Computed values

| Formula | Space group | Case | Method | Remark | Result | observed |
|---|---|---|---|---|---|---|
| RuTeSe(010) | Pmn21 | 6.2 Å thick film | DFT (PBE) | doubtful: it includes the strain energy of another functional's geometry | surface energy γ 0.92 J m⁻² | - |
| IrPd | R-3m | (11-20) surface, 5.4 Å film | r2SCAN meta-GGA | doubtful: it includes the strain energy of another functional's geometry | surface energy γ 2.36 J m⁻² | - |
| wurtzite cadmium(II) selenide(10-10) | - | 14.9 Å thick film | DFT (PBE) | - | electron affinity χ 4.55 eV | CdSe (P63mc): electron affinity 4.95 eV (approximate value) |
| NiMoP2 | P63/mmc | neutral Mo_{P}, 32-atom supercell | DFT (PBE) | - | mean radial shift ⟨Δr⟩ of the defect's first neighbours (negative if inward) 0.167 Å; largest displacement of a host atom 0.258 Å | - |
| bismuth oxyselenide (Bi2O2Se) | Fmmm | - | r2SCAN meta-GGA | - | volume per atom 18.6 Å^3/atom | Bi2O2Se (I4/mmm): volume 18.49 Å³/atom (diffraction) |
| CdZnSeTe(11-20) | R3m | 4.4 Å thick film | DFT (PBE) | - | electron affinity χ 3.56 eV | - |
| HfVB4 | Immm | - | WC | - | density of states within about 0.4 eV of the Fermi energy 0.353 states/eV per atom | - |
| InGaPAs | R3m | Cd_{Ga}, 1 in every 7 substituted | PET-OMAD-S (machine-learned potential) | - | ΔE_sub 0.55 eV | - |
| LaAlSi | I41md | - | r2SCAN meta-GGA | - | cell length a 4.339 Å; unit-cell edge length c 14.62 Å | a = 4.306, c = 14.664 Å (single crystal, 150 K, single-crystal X-ray diffraction) |
| Hf2TiN3 | Immm | - | DFT (PBEsol) | - | density of states within about 0.2 eV of the Fermi energy 0.370 states/eV per atom | - |
| PtNiSi2(100) | Pmn21 | 7.0 Å thick film | DFT (PBE) | - | density of states within about 0.2 eV of the Fermi energy 0.435 states/eV per atom | - |
| strontium nitride fluoride (Sr2NF) | R-3m | - | DFT (PBE) | doubtful | hole effective mass (harmonic mean over directions) 3.036 mₑ | - |
| Sr3ZrTiRuO9 | P3m1 | La_{Sr} (site 2 of 3), doped with 11.1% lanthanum | DFT (PBEsol) | - | cell length a 5.610 Å; unit-cell edge length c 6.895 Å; relative change in mean atomic volume 0.064 % | - |
| TiHfCN | P4mm | Zr_{Hf} (next to 4 C and 2 N), doped with 12.5% zirconium | DFT-LDA | - | density of states within about 0.4 eV of the Fermi energy 0.263 states/eV per atom | - |
| LiAgF4(001) | P21/c | 12.1 Å thick film | rev-vdW-DF2 | - | electron affinity χ 8.43 eV | - |
| Cs2SnBr2I4 | I4/mmm | - | PET-OMat-S (machine-learned potential) | - | volume per atom 46.1 Å^3/atom | - |